Computed values

| compound | symmetry | system | measured | method | average volume per atom [Å^3/atom] |
|---|---|---|---|---|---|
| monoclinic Ba3Ca2As4 | C2/m | - | - | PBEsol | 31.3 |
| orthorhombic MgHfN2 | Pnma | - | - | optB88-vdW | 13.3 |
| zinc-blende CdTe | F-43m | - | volume 34.01 Å³/atom (diffraction) | r2SCAN | 35.3 |
| MgBeSn2As4 | I-4 | - | - | r2SCAN | 24.8 |
| Al2NP | Pmc21 | at 4 GPa | - | PET-OMAD-S (machine-learned potential) | 14.3 |
| orthorhombic Si2N2O | Cmc21 | -3% isotropic strain within the (010) plane | unstrained Si2N2O (Cmc21): volume 11.82 Å³/atom (diffraction) | r2SCAN | 11.3 |
| monoclinic Cd3FeCu2O6 | C2/m | - | - | AM05 | 11.6 |
| Cr4IrRh3 | I4/mmm | - | - | r2SCAN | 12.7 |
| cubic VCo2Zn | Fm-3m | - | - | TM | 11.4 |
| La2AgPt5Al4 | Cmmm | - | - | PET-OMat-S (machine-learned potential) | 18.8 |
| rhombohedral BaSrRhGe | R3m | - | - | optB88-vdW | 34.3 |
| monoclinic Mn2FeCoHfZrSi4 | P2 | - | - | PET-OMat-S (machine-learned potential) | 14.0 |
| orthorhombic CuIrSnS4 | Imma | - | - | PET-OMat-S (machine-learned potential) | 19.3 |
| body-centered cubic Ru | - | - | Ru (P63/mmc): volume 13.55 Å³/atom (diffraction) | LAK | 14.6 |
| trigonal CaInGeH | P3m1 | - | - | LDA | 18.9 |
| monoclinic Hg3STeSe | Cc | - | - | r2SCAN | 30.1 |
| rhombohedral NaDyS2 | R-3m | -1% isotropic strain within the (11-20) plane | - | MACE-MPA-0 (machine-learned potential) | 22.8 |
| tetragonal LaMnCoP2 | I-4m2 | - | - | r2SCAN | 16.0 |
| orthorhombic MgSn5 | Cmmm | - | - | BEEF-vdW | 27.5 |
| Ag2SnSe2Te | Cmc21 | - | - | r2SCAN | 29.8 |
| rhombohedral ordered ZnS0.5Se0.5 | R3m | - | - | r2SCAN-L | 21.3 |
| orthorhombic LaAuSe2 | Pnnm | -1.5% isotropic strain within the (010) plane | - | optB88-vdW | 28.2 |
| Cu3Au-type MnNi3 | - | uniaxial strain ∥ [110]: +2% | unstrained MnNi3 (Pm-3m): volume 11.60 Å³/atom (diffraction) | r2SCAN | 11.3 |
| rhombohedral CaCd2Zn2S5 | R3m | - | - | PET-OMAD-S (machine-learned potential) | 23.4 |
| Sr2MgAl2In | Cm | - | - | HSE06 | 28.0 |
| orthorhombic NiCuZnAl | Cmm2 | - | - | r2SCAN | 12.2 |
| hexagonal TiAl2 | P6222 | - | TiAl2 (Cmmm): volume 16.09 Å³/atom (diffraction) | rSCAN | 16.7 |
| monoclinic CuSi2P3 | Cm | - | - | PBEsol | 17.7 |
| tetragonal MgTaGe | P4/nmm | - | - | MS1 | 18.4 |
| tetragonal KNaOsO4 | I-4 | - | - | optPBE-vdW | 19.6 |
| rhombohedral ordered PbS0.4Se0.4Te0.2 | R3m | - | - | LDA | 26.9 |
| B5P3Sb2 | R3m | - | - | HSE06 | 14.0 |